{"compound": "KFeHf2F11", "space_group": "Cm", "method": "PBE+U", "energy of formation [eV per atom]": -3.75}
{"compound": "RhAl3", "space_group": "Pm-3m", "system": "uniaxially strained by -2% along [111]", "method": "DFT (PBE)", "volume [Å³ per atom]": 14.4}
{"compound": "SnSe", "system": "atomically thin sheet", "method": "DFT (LDA)", "calculated smallest direct gap [eV]": 0.704}
{"compound": "hexagonal RbNiF3", "space_group": "P63/mmc", "method": "PBE+U", "energy of formation [eV per atom]": -2.65}
{"compound": "RuFeTe4", "space_group": "P2/m", "system": "uniaxially strained by -1% along [010]", "method": "MACE-MPA-0 (machine-learned potential)", "remark": "without LO-TO splitting", "top optical phonon [cm⁻¹]": 245}
{"compound": "GeMoTe3", "system": "atomically thin sheet", "method": "DFT (r2SCAN)", "remark": "doubtful", "electron affinity [eV]": 4.99}
{"compound": "Rb2VF5", "space_group": "Cmcm", "method": "PBE+U", "energy of formation [eV per atom]": -3.12}
{"compound": "ordered Ge0.25Si0.75", "space_group": "P3m1", "system": "-2% biaxial strain parallel to (10-10)", "method": "GFN1-xTB (tight binding)", "lowest optical phonon at the zone centre (negative if imaginary) [cm⁻¹]": 68.37}
{"compound": "W2Mo2S3Se5", "space_group": "P3m1", "system": "at 4 GPa", "method": "HSE06@PBE", "calculated smallest direct gap [eV]": 1.993}
{"compound": "HfZr2TiN4", "space_group": "Imm2", "system": "-0.75% biaxial strain parallel to (001)", "method": "DFT (PBE)", "volume [Å³ per atom]": 11.3}
{"compound": "YGa5N6", "space_group": "Cm", "method": "DFT (PBEsol)", "volume [Å³ per atom]": 12.3}
{"compound": "MoReSe4", "space_group": "Cm", "method": "rev-vdW-DF2", "lattice constant a [Å]": 13.23, "lattice constant b [Å]": 3.255, "lattice constant c [Å]": 5.730, "density [g/cm³]": 8.142, "mean distance to the nearest neighbour [Å]": 2.523, "β of the conventional cell [°]": 98.68}
{"compound": "Ti2Fe4SnC", "space_group": "P4/mmm", "method": "PET-OMat-S (machine-learned potential)", "volume [Å³ per atom]": 11.9}
{"compound": "Ba4PbZr5O15", "space_group": "Cmmm", "method": "DFT (r2SCAN)", "energy of formation [eV per atom]": -3.41}
{"compound": "MoAg", "space_group": "P4/mmm", "method": "r²SCAN+rVV10", "density of states within about 0.2 eV of the Fermi level [states/eV per atom]": 0.666, "mean Fermi velocity [10⁵ m/s]": 6.143}
{"compound": "ordered GaP0.4As0.6", "space_group": "R3m", "method": "GFN1-xTB (tight binding)", "volume [Å³ per atom]": 23.3}
{"compound": "MnCo7", "space_group": "P4/mmm", "system": "-2% biaxial strain in the (110) plane", "method": "DFT (PBE)", "net moment [μB per atom]": 1.88}
{"compound": "Ti4NiP", "space_group": "P4/mcc", "method": "DFT (PBE)", "calculated band gap [eV]": 0.00}
{"compound": "Ru3RhAl4", "space_group": "P4/mmm", "system": "ordered P4/mmm structure with 33% unlike-atom pairs", "method": "LAK", "remark": "doubtful", "density of states within about 0.4 eV of the Fermi level [states/eV per atom]": 0.519}
{"compound": "Fe3Co2Ni", "space_group": "Cmmm", "method": "DFT (PBEsol)", "remark": "doubtful: it includes the strain energy of another functional's geometry", "energy of formation [eV per atom]": 0.04}
{"compound": "alpha-WSi2", "method": "TPSS", "density of states within about 0.2 eV of the Fermi level [states/eV per atom]": 0.084}
{"compound": "Sc2SeTe2", "system": "atomically thin sheet", "method": "DFT (PBEsol)", "remark": "doubtful", "ionization potential [eV]": 5.33}
{"compound": "PHF2", "space_group": "P212121", "system": "-2.25% biaxial strain parallel to (001)", "method": "PET-OMat-S+D3(BJ) (machine-learned potential)", "energy relative to the unstrained cell [meV/atom]": 1.244, "mean in-plane stress, positive in tension [GPa]": -0.709}
{"compound": "CoAl", "space_group": "P-3m1", "method": "DFT (PBEsol)", "density of states within about 0.4 eV of the Fermi level [states/eV per atom]": 0.812, "largest spin moment on one atom [μB]": 1.267}
{"compound": "L12 PtNi3", "space_group": "Pm-3m", "system": "at 4 GPa", "method": "DFT (PBEsol)", "net moment [μB per atom]": 0.59, "experiment": "PtNi3 (Cu3Au type, Pm-3m) at ambient pressure: saturation moment per atom = 0.415 μB (0 K, ordered state)"}
{"compound": "zinc-blende BP", "space_group": "F-43m", "system": "-3% biaxial strain parallel to (111)", "method": "DFT (PBEsol)", "static permittivity": 9.6, "experiment": "unstrained BP (F-43m): static permittivity = 11"}
{"compound": "AuAlO2", "space_group": "R-3m", "method": "MACE-MPA-0 (machine-learned potential)", "remark": "without LO-TO splitting", "top optical phonon [cm⁻¹]": 583}
{"compound": "Mg4CdO5", "space_group": "Immm", "method": "PBE+D3", "mean electron mass [electron masses]": 0.32}
{"compound": "ScAlO3", "space_group": "R32", "method": "hybrid DFT (HSE06)", "calculated band gap [eV]": 6.32}
{"compound": "InGa3O6", "space_group": "R32", "method": "rSCAN", "calculated band gap [eV]": 2.50, "experiment": "(In0.25Ga0.75)2O3 (alloy): band gap = 4.55 eV (film)"}
{"compound": "PtNi3Si4", "space_group": "Pm", "system": "+1.5% biaxial strain parallel to (001)", "method": "DFT (r2SCAN)", "volume [Å³ per atom]": 12.9}
{"compound": "GaAlNAs", "space_group": "R3m", "system": "-0.75% biaxial strain parallel to (0001)", "method": "DFT (r2SCAN)", "strain normal to the (0001) plane [%]": 0.357}